Computed values

* Sc3CoSn [P63/mmc]: DFT (r2SCAN) volume per atom 20.9 Å³/atom
* Ir1 Rh6 Zn1 [C2/m]: DFT (r2SCAN) volume per atom 13.7 Å³/atom
* Ru2 Si2 Sm1 [I4/mmm]: DFT (r2SCAN) volume per atom 16.9 Å³/atom
* Ti6ZnGe3 [Cmcm]: DFT (r2SCAN) volume per atom 16.1 Å³/atom
* C1 Ga2 Ru2 Sr1 [P4/mmm]: DFT (r2SCAN) volume per atom 16.2 Å³/atom
* Br12 Ge1 Pb5 [C2/m]: r2SCAN+rVV10 volume per atom 34.1 Å³/atom
* In1 Se8 V4 [R-3m]: DFT (r2SCAN) volume per atom 22.9 Å³/atom
* Ba3 O1 S1 Se1 [P21/m]: r2SCAN+rVV10 volume per atom 33.7 Å³/atom
* In2 Mg3 Sn3 [Immm]: DFT (r2SCAN) volume per atom 24.1 Å³/atom
* Ge1 In1 Sc2 [P21/m]: DFT (r2SCAN) volume per atom 21.6 Å³/atom
* Pt3Si [C2/m]: DFT (r2SCAN) volume per atom 14.9 Å³/atom
* BaFeNiAs2 [I-4m2]: DFT (r2SCAN) volume per atom 20.6 Å³/atom
* Hf2 Sn1 [Cmmm]: DFT (r2SCAN) volume per atom 21.5 Å³/atom
* BaGa2Te2S2 [Cccm]: r2SCAN+rVV10 volume per atom 30.9 Å³/atom
* Cs2 I4 Ra1 [C2/m]: r2SCAN+rVV10 volume per atom 51.6 Å³/atom
* B3 F1 O9 Sr5 [Pnma]: DFT (r2SCAN) volume per atom 13.9 Å³/atom; vs measured: volume = 13.86 Å³/atom (diffraction)